Simulation summary

Ca2YFe6As6 [I4/mmm, no. 139] | r²SCAN | bulk modulus B: 70 GPa
LaLuV2O6 [P21, no. 4] | r2SCAN+U | bulk modulus B: 185 GPa
Zr2P3NO13 [Cc, no. 9] | r²SCAN | bulk modulus B: 110 GPa
TiTa2Fe4IrSn3 [I-4m2, no. 119] | PBEsol | bulk modulus B: 190 GPa
AlB3C3 [R-3c, no. 167] | r²SCAN | bulk modulus B: 190 GPa
Al2ZrO5 [Cmcm, no. 63] | r²SCAN | bulk modulus B: 170 GPa
NiAs-type RhBi [P63/mmc] | r²SCAN | bulk modulus B: 128 GPa
WBeB [P-62m, no. 189] | r²SCAN | bulk modulus B: 284 GPa
InRhO2(OH)2 [Pm, no. 6] | r2SCAN+rVV10 | bulk modulus B: 172 GPa
Ti4O3N [Pm-3m, no. 221] | r²SCAN | bulk modulus B: 230 GPa
Mo2C [P-31m, no. 162] | r²SCAN | bulk modulus B: 311 GPa [experiment: Mo2C (Pbcn): bulk modulus 307 GPa (by high-pressure x-ray diffraction)]
YScO2 [R-3m] | r²SCAN | bulk modulus B: 149 GPa
Li2FeF4 [C2/m, no. 12] | r2SCAN+U | bulk modulus B: 45 GPa
MoFe3Al6Si2 [C222, no. 21] | r²SCAN | bulk modulus B: 140 GPa
Cu18Zn2O15 [C2] | r2SCAN+rVV10 | bulk modulus B: 141 GPa
Lu2Fe3Ru [P63/mmc] | r²SCAN | bulk modulus B: 129 GPa
NaIF6 [Fm-3m] | r²SCAN | bulk modulus B: 24 GPa
ScNi2Si2 [I4/mmm, no. 139] | r²SCAN | bulk modulus B: 155 GPa
Co15Ni2Pd [P-31m, no. 162] | r²SCAN | bulk modulus B: 211 GPa
HBO2 [P212121, no. 19] | r²SCAN | bulk modulus B: 86 GPa
BaSr3Bi2Fe2O12 [P1, no. 1] | r2SCAN+U | bulk modulus B: 144 GPa
Bi2ZnTiO6 [P1, no. 1] | r2SCAN+D4 | bulk modulus B: 46 GPa
Al(H2PO4)3 [R3c, no. 161] | r2SCAN+rVV10 | bulk modulus B: 24 GPa
Pb2SnO4 [Pbam, no. 55] | r2SCAN+rVV10 | bulk modulus B: 51 GPa [experiment: bulk modulus 36 GPa (orthorhombic ambient phase, high-pressure powder X-ray diffraction)]